Computed values

According to optB88-vdW, tetragonal Ta<sub>2</sub>RuNiSn<sub>2</sub> (I-42d) (remark: doubtful: it includes the strain energy of another functional's geometry) has a formation enthalpy of -0.16 eV/atom.
According to r2SCAN meta-GGA, a (1 1 0)-oriented surface of tetragonal LiYS<sub>2</sub> (I4<sub>1</sub>/amd) (d<sub>slab</sub> = 9.5 Å) has a surface formation energy of 1.00 J/m2.
At the r2SCAN meta-GGA level, the (001) surface of Mn2Fe2Co3 (I4/mmm) (9.9 Å film) shows an electron work function of 3.67 eV.
According to MS-B86bl, monoclinic Na<sub>5</sub>H<sub>4</sub>F (C2/m) has an effective mass of electrons of 0.57 m_0.
According to DFT (PBEsol), a (11-20)-oriented surface of trigonal Y<sub>2</sub>ZnGa<sub>3</sub> (P3m1) (d<sub>slab</sub> = 4.3 Å) has a surface formation energy of 1.37 J/m2.
According to OFR2, orthorhombic YbPtGe (Pnma) (remark: 4f levels left out) has a computed band-gap energy of 0.00 eV. In the lab, YbPtGe (Pnma) shows a band gap of 0 eV (a metal, no gap).
At the r2SCAN meta-GGA level, a (0 1 0)-oriented surface of orthorhombic tellurium dioxide (TeO<sub>2</sub>) (Fdd2) (d<sub>slab</sub> = 7.9 Å) shows a computed E<sub>g</sub>^dir of 3.929 eV. Experiment gives bulk TeO2 (alpha-TeO2 (paratellurite), P41212) a smallest direct gap of 3.79 eV (powder, diffuse reflectance spectroscopy).
At the DFT (PBEsol) level, substitutional rhenium on the ruthenium site in Ca2LaRuO6 (R-3, rhombohedral) (1 out of 4) shows a maximum atom-resolved spin moment of 1.722 μB.
At the PET-OMat-S (machine-learned potential) level, Ce substituting for La in La2Ni2GeAs (P-6m2) (1 in 8) shows a substitution energy of 0.14 eV.
According to HSE06 hybrid DFT, Sn substituting for Ge in Zr4Co7Ge6 (Im-3m) (1 in 12) has a substitution energy of 1.11 eV.
At the DFT (PBEsol) level, a Li-for-Sn substitution (Li<sub>Sn</sub>) in orthorhombic cadmium stannate (Cd<sub>2</sub>SnO<sub>4</sub>) (Pbam) (1/4 substitution) shows a total spin moment per cell of 3 μB and a maximum atom-resolved spin moment of 0.376 μB.
At the DFT (PBEsol) level, a (1 1 0)-oriented surface of tetragonal RhCo<sub>2</sub>Ni (P4mm) (d<sub>slab</sub> = 3.6 Å) shows an electron work function of 4.89 eV.